DFT results

PBEsol gives Mn3Pd7 (C2/m) (spins ferromagnetic) a cell length a of 13.94 Å, a cell parameter along the b axis of 3.911 Å, a c of 5.433 Å, a D_calc of 10.49 g/cc, an average nearest-neighbor distance of 2.655 Å and an interaxial angle β in the conventional cell of 103.5 degrees.
As measured, C7H7ClO4 (P-1) has a = 3.729, b = 8.243, c = 13.056 Å (single crystal, 120 K, single-crystal diffraction, on the paper's own axes). HSE06+D3 gives C7H7ClO4 (P-1) a cell length a of 3.773 Å, a cell parameter along the b axis of 8.079 Å, a c of 13.02 Å, a D_calc of 1.620 g/cc, an average nearest-neighbor distance of 1.146 Å and a d_min(Cl–first shell) of 1.720 Å.
HSE06+D3 predicts that Bi3SbSeTe5 (R3m) (+1% biaxial strain in the (0001) plane) has a cell length a of 4.348 Å, a c of 60.86 Å, a D_calc of 7.329 g/cc, an average nearest-neighbor distance of 3.031 Å, a d_min(Te–first shell) of 3.000 Å and a maximum first-shell bond length around tellurium of 3.253 Å.
r2SCAN gives Ge2TaVZr2 (Immm) a cell length a of 3.690 Å, a cell parameter along the b axis of 3.898 Å, a c of 14.75 Å, a D_calc of 8.758 g/cc and an average nearest-neighbor distance of 2.703 Å.
r2SCAN gives ZrAl3-type InPd3 (I4/mmm) (+0.5% biaxial strain in the (001) plane) a cell length a of 4.109 Å, a c of 15.25 Å, a D_calc of 11.20 g/cc, an average nearest-neighbor distance of 2.798 Å, a d_min(Pd–first shell) of 2.793 Å and a maximum first-shell bond length around palladium of 2.906 Å.
PBEsol gives Fe3Ga (Immm) a cell length a of 3.049 Å, a cell parameter along the b axis of 3.959 Å, a c of 7.802 Å, a D_calc of 8.366 g/cc and an average nearest-neighbor distance of 2.451 Å.
In the lab, unstrained AsNb (tetragonal AsNb-type, I41md) shows a = 3.452, c = 11.673 Å (300 K, powder XRD). In the lab, unstrained AsNb (tetragonal, I41md) shows a density of 7.93 g/cm³. r2SCAN gives AsNb (I4_1md) (-1.5% uniaxial strain along [110]) a cell length a of 3.429 Å, a c of 11.88 Å, a D_calc of 7.980 g/cc, an average nearest-neighbor distance of 2.602 Å, a d_min(As–first shell) of 2.602 Å and a maximum first-shell bond length around arsenic of 2.634 Å.
r2SCAN+D3(BJ) gives InGa3S4 (R3m) (at 4 GPa) a cell length a of 3.581 Å, a c of 44.89 Å, a D_calc of 4.518 g/cc, an average nearest-neighbor distance of 2.351 Å, a d_min(Ga–first shell) of 2.314 Å and a maximum first-shell bond length around gallium of 2.572 Å.
When Ga5Mn2 (P4/mbm) is measured, a = 8.803, c = 2.694 Å (Mn2Hg5 type). PBEsol predicts that Ga5Mn2 (P4/mbm) has a cell length a of 8.696 Å, a c of 2.656 Å, a D_calc of 7.582 g/cc, an average nearest-neighbor distance of 2.591 Å, a d_min(Ga–first shell) of 2.560 Å and a maximum first-shell bond length around gallium of 2.831 Å.
In the lab, unstrained SiTe2 (CdI2 type, P-3m1) shows a density of 4.39 g/cm³ (pycnometry). r2SCAN gives SiTe2 (Pa-3) (-0.8% uniaxial strain along [111]) a cell length a of 6.789 Å, a D_calc of 6.014 g/cc, an average nearest-neighbor distance of 2.781 Å, a d_min(Te–first shell) of 2.777 Å, a maximum first-shell bond length around tellurium of 3.358 Å and an avg. transverse strain ε_T of 0.257 %.
r2SCAN predicts that ordered CaAuGa1.5Al0.5 (Cm) (at 2 GPa) has a cell length a of 10.24 Å, a cell parameter along the b axis of 4.440 Å, a c of 6.734 Å, a D_calc of 7.707 g/cc, an average nearest-neighbor distance of 2.709 Å and a d_min(Au–first shell) of 2.625 Å.
r2SCAN predicts that CrFe3Li4O8 (P2/m) (-0.8% biaxial strain in the (001) plane) has a cell length a of 5.044 Å, a cell parameter along the b axis of 5.824 Å, a c of 5.114 Å, a D_calc of 4.393 g/cc, an average nearest-neighbor distance of 2.037 Å and a d_min(Li–first shell) of 2.109 Å.
r2SCAN gives InMg2Pt2Zn (P-4m2) a cell length a of 4.369 Å, a c of 6.217 Å, a D_calc of 8.662 g/cc, an average nearest-neighbor distance of 2.669 Å, a d_min(Zn–first shell) of 2.644 Å and a maximum first-shell bond length around zinc of 2.644 Å.
PBEsol gives CrGa2NiRh4 (P4/mmm) a cell length a of 4.131 Å, a c of 6.099 Å, a D_calc of 10.56 g/cc and an average nearest-neighbor distance of 2.567 Å.
r2SCAN gives CrP8Ti (C2) (remark: doubtful) a cell length a of 5.292 Å, a cell parameter along the b axis of 11.06 Å, a c of 6.004 Å, a D_calc of 3.531 g/cc, an average nearest-neighbor distance of 2.236 Å and an interaxial angle β in the conventional cell of 111.5 degrees.
When C12H14N2O2S4 (P21/c) is measured, a = 13.802, b = 8.152, c = 7.032 Å (single crystal, 296 K, single-crystal X-ray diffraction, on the paper's own axes). HSE06+D3 gives C12H14N2O2S4 (P2_1/c) a cell length a of 13.89 Å, a cell parameter along the b axis of 8.143 Å, a c of 6.942 Å, a D_calc of 1.516 g/cc, an average nearest-neighbor distance of 1.222 Å and an interaxial angle β in the conventional cell of 104.8 degrees.
r2SCAN predicts that CoFeGaZr (F-43m) has a cell length a of 5.994 Å, a D_calc of 8.504 g/cc and an average nearest-neighbor distance of 2.595 Å.
r2SCAN predicts that AlMo4TiW2 (R3m) (-2% uniaxial strain along [0001]) has a cell length a of 4.492 Å, a c of 42.53 Å, a D_calc of 11.08 g/cc, an average nearest-neighbor distance of 2.643 Å, a d_min(Mo–first shell) of 2.614 Å and a maximum first-shell bond length around molybdenum of 3.189 Å.
r2SCAN predicts that BaPbSn2O6 (Pmm2) has a cell length a of 4.122 Å, a cell parameter along the b axis of 8.226 Å, a c of 4.121 Å, a D_calc of 8.057 g/cc and an average nearest-neighbor distance of 2.184 Å.
PBEsol predicts that EuLaO6Ti2 (P4/mmm) has a cell length a of 3.896 Å, a c of 7.789 Å, a D_calc of 6.778 g/cc and an average nearest-neighbor distance of 2.103 Å.
r2SCAN predicts that Ba4Ni (Fdd2) (+2% biaxial strain in the (001) plane) has a cell length a of 15.18 Å, a cell parameter along the b axis of 15.55 Å, a c of 9.002 Å, a D_calc of 3.800 g/cc, a maximum first-shell bond length around nickel of 3.219 Å and a strain perpendicular to the (001) plane of -1.388 %.
r2SCAN predicts that Sr5Pt2Sn (I4/mcm) has a cell length a of 8.251 Å, a c of 15.36 Å, a D_calc of 6.014 g/cc and an average nearest-neighbor distance of 3.141 Å.
HSE06 predicts that HgTe7Zn6 (R3m) has a cell length a of 4.383 Å, a c of 75.30 Å, a D_calc of 5.909 g/cc and an average nearest-neighbor distance of 2.670 Å.
PBEsol predicts that CoP2U (P4/nmm) (+2% uniaxial strain along [001]) has a cell length a of 3.623 Å, a c of 9.263 Å, a D_calc of 9.803 g/cc, an average nearest-neighbor distance of 2.459 Å, a d_min(U–first shell) of 2.804 Å and a maximum first-shell bond length around uranium of 3.047 Å.